DFT results

tetragonal Sn$_8$CdMgTe$_{10}$ (space group P4/m, #83) | PET-MAD-S 1.6 (machine-learned potential) | formation energy -0.36 eV per atom
(010) orthorhombic ZnNi$_2$SrF$_8$ surface (space group Cmmm, #65), slab thickness = 10.5 Å | r2SCAN+rVV10 | electron affinity 3.80 eV
rhombohedral Sc$_2$GeSe$_4$ (space group R3m, #160), point defect S$_{Se}$ (site 1 of 4), sublattice concentration 1/16 | r2SCAN+rVV10 | computed gap between filled and empty levels 0.152 eV
tetragonal AgMgSr$_6$ (space group I4/mmm, #139) | BLYP | density of states within about 0.2 eV of the Fermi level 0.879 states/eV per atom
RhCoCuAl3 (space group Amm2) | LDA (remark: doubtful: it includes the strain energy of another functional's geometry) | formation energy -0.63 eV per atom
InGa2BP4 (space group Pm) | GFN1-xTB (tight binding) | volume 20.4 Å³ per atom
monoclinic In$_8$SiGe$_3$O$_4$ (space group C2, #5) | SevenNet-l3i5 (machine-learned potential) | highest zone-centre vibration of the computed cell 277.4 cm⁻¹ | energy of mixing from In2GeO and In2SiO in the I-42d structure -0.064 meV/atom
hexagonal Ga$_3$Nb$_3$Ti$_7$Sb$_3$ (space group P$\bar{6}$2m, #189), point defect V$_{Sb}$[0], vs. pure elements, 32 atoms/cell | r2SCAN+SOC (remark: doubtful: it includes the strain energy of another functional's geometry) | formation energy 3.62 eV
tetragonal CuPAs$_2$ (space group I$\bar{4}$2d, #122) | PBEsol (remark: doubtful: it relaxed to a cell whose proportions differ from the given one's by over 8%) | computed band gap 0.00 eV
PtAl2In2Ga (space group P-4m2) | r2SCAN | bulk modulus 83 GPa
In2Ga6AsPBi6 (space group Imm2) | r2SCAN | energy of mixing from InGa3AsBi3 and InGa3PBi3 in the Amm2 structure 0.278 meV/atom
rhombohedral strontium stannate (space group R$\bar{3}$c, #167) | PBEsol | volume 13.3 Å³ per atom; vs measured: SrSnO3 (Pnma): volume = 13.13 Å³/atom (diffraction)
(100) tetragonal BaLi$_2$GeO$_4$ surface (space group I$\bar{4}$2m, #121), slab thickness = 10.8 Å | HSE06 | mean distance to the nearest neighbour 1.916 Å | distance between the film's outermost nuclei 9.857 Å | shortest distance between two atoms 1.741 Å
Hf4MoPd3 (space group P4/mmm), (110) surface, 6.9 Å film | HSE12s | work function 4.01 eV
trigonal WNb$_3$Si$_2$C$_6$ (space group P3m1, #156) | LDA | density of states within about 0.4 eV of the Fermi level 0.460 states/eV per atom
rhombohedral calcium iridate (space group R$\bar{3}$, #148) | PBEsol (remark: doubtful) | volume 12.4 Å³ per atom; vs measured: CaIrO3 (Cmcm): volume = 11.31 Å³/atom (205 K, diffraction)